Simulation summary

With GGA-PBEsol, we obtain for HfO6Pb2Ti (space group I4/m) (remark: without LO-TO splitting) a highest phonon wavenumber at q = 0 (without LO–TO splitting) of 802 cm-1.
With GGA-PBE, we obtain for Cd5S5SeSn (space group P3m1) (at 0.5 GPa) an effective mass of electrons of 0.23 mₑ.
Calculations on Al2LaLuO6 (space group P-3m1) with GGA-PBE (remark: without LO-TO splitting) yield a highest phonon wavenumber at q = 0 (without LO–TO splitting) of 848 cm-1.
With Vashishta (force field), we obtain for silicon dioxide (space group I-4m2) (-1.5% biaxial strain in the (100) plane) a mean atomic volume of 20.2 A^3/atom. In experiments on unstrained SiO2 (P3221), the volume is 12.55 Å³/atom (diffraction).
Calculations on a sheet of BiSbSe3 with SCAN yield an E_vac − E_VBM of 5.71 eV.
Calculations on ordered MnSe0.5Te0.5 (space group P-6m2) (+1.6% biaxial strain in the (0001) plane, other dimensions held) with rev-vdW-DF2 (remark: doubtful) yield an electronic DOS in a window of about ±0.2 eV centered on the Fermi energy of 0.089 states/eV per atom.
With GGA-PBEsol, we obtain for TaTi (space group Cmmm) (+1% biaxial strain in the (001) plane) (remark: without LO-TO splitting) a highest phonon wavenumber at q = 0 (without LO–TO splitting) of 176 cm-1.
Calculations on AlCo8Nb3 (space group R3m) with PET-OMat-S (machine-learned potential) yield a mean atomic volume of 12.5 A^3/atom.
Calculations on Al6N3P2As (space group P3m1) with r²SCAN yield a mean atomic volume of 15.3 A^3/atom.
With BLYP, we obtain for cubic O3SrTa an electronic DOS in a window of about ±0.2 eV centered on the Fermi energy of 0.249 states/eV per atom.
With AM05, we obtain for Fe5B2Si (space group I4/mcm) (+0.75% uniaxial strain along [001]) a magnetization M of 1.10 μB per atom. Experimentally, unstrained Fe5B2Si (tetragonal Cr5B3 type, I4/mcm) has a saturation moment per atom of 1.133 μB (ceramic, 5 K, SQUID magnetometry).
With r²SCAN, we obtain for GeHfSiZr (space group Pm) (+2% biaxial strain in the (001) plane) a d_max from Zr to its first coordination shell of 3.053 Å and an ε_zz (z normal to the (001) plane) of -1.710 %.
Calculations on CoFeLa4O8 (space group Cmmm) with PBE+U yield a magnetization M of 0.21 μB per atom.
With r²SCAN, we obtain for C3Si5 (space group Pm) (at 12 GPa) a d_max from Si to its first coordination shell of 2.692 Å and a ΔV/V_0 of -7.158 %.
Calculations on HfN5V2Zr2 (space group R-3m) (+1.5% biaxial strain in the (11-20) plane) with GGA-PBEsol yield a mean atomic volume of 10.6 A^3/atom.
With r²SCAN, we obtain for Hf4CN2 (space group I4/mmm) (on the lattice of Nb4CN2) an average nearest-neighbor distance of 2.156 Å and a mean first-shell distance at the Hf site of 2.194 Å.
Calculations on Rb2GeS3 (space group C2/m) (-1% biaxial strain in the (100) plane) with GGA-PBE yield an a of 13.75 Å, a unit-cell parameter b of 6.932 Å, a cell length c of 9.783 Å, a density ρ of 2.958 g/cm3, an average nearest-neighbor distance of 2.601 Å and a d_min(S–first shell) of 2.186 Å.
Calculations on CdHgSSe (space group Pmm2) (+3.6% biaxial strain in the (001) plane) with MS2 yield a strain energy per atom of 7.953 meV per atom and an average in-plane normal stress (+ tensile, − compressive) of 1.298 GPa.
With revTPSS, we obtain for CrN2W (space group P-3m1) (+1% uniaxial strain along [0001]) (remark: doubtful) an electronic DOS in a window of about ±0.2 eV centered on the Fermi energy of 0.645 states/eV per atom and a mean carrier speed at the Fermi energy of 4.600 10⁵ m/s.
With GGA-PBEsol, we obtain for Rh2Si2Y (space group I4/mmm) (remark: without LO-TO splitting) a highest phonon wavenumber at q = 0 (without LO–TO splitting) of 458 cm-1.
Calculations on CaIn2P2 (space group P6_3/mmc) with RPBE yield a calculated band gap of 0.39 eV.
Calculations on AlCu (space group P4/mmm) (-0.75% uniaxial strain along [110]) with GGA-PBEsol yield a lowest optical phonon frequency at Γ (imaginary shown as negative) of 223.7 cm-1.
Calculations on BaCdFP (space group P4/nmm) (+1.5% biaxial strain in the (001) plane) with DFT-LDA (remark: without LO-TO splitting) yield a highest phonon wavenumber at q = 0 (without LO–TO splitting) of 294 cm-1.
Calculations on LiAgIn2S4 (space group I-4) with GGA-PBEsol (remark: without LO-TO splitting) yield a highest phonon wavenumber at q = 0 (without LO–TO splitting) of 361 cm-1.
With PBE+U, we obtain for Ca4Cr6CoO16 (space group I-4m2) a mean atomic volume of 15.2 A^3/atom.
With PBE0@PBE, we obtain for HfO8Si2Sn (space group P2) a calculated smallest valence-to-conduction band gap at the same k-point of 5.853 eV.
With DFT-LDA, we obtain for GeS2Se2Sn (space group Pm) (+2.4% uniaxial strain along [001]) (remark: without LO-TO splitting) a highest phonon wavenumber at q = 0 (without LO–TO splitting) of 326 cm-1.
With HSE06@PBE, we obtain for MgZnSnO4 (space group Imma) a calculated smallest valence-to-conduction band gap at the same k-point of 2.783 eV.
With SevenNet-0 (machine-learned potential), we obtain for titania (space group C222_1) a ΔE_f of -3.04 eV/atom. As measured, TiO2 (rutile, P42/mnm) has a formation enthalpy of -945 kJ/mol, or -3.26 eV/atom (298.15 K).
Calculations on Co4MnP4W3 (space group Pm) with RPBE yield a magnetization M of 0.30 μB per atom.
Calculations on C2N2TaW3 (space group Pmm2) (+1% biaxial strain in the (001) plane) with MACE-MPA-0 (machine-learned potential) yield a mean atomic volume of 10.5 A^3/atom.
Calculations on C2MoN3Nb4 (space group R-3m) (at 5 GPa) with GGA-PBE yield an a of 3.105 Å, a cell length c of 38.23 Å, a density ρ of 8.331 g/cm3, an average nearest-neighbor distance of 2.192 Å and an average distance from the Mo site to its 6 nearest neighbors of 2.185 Å.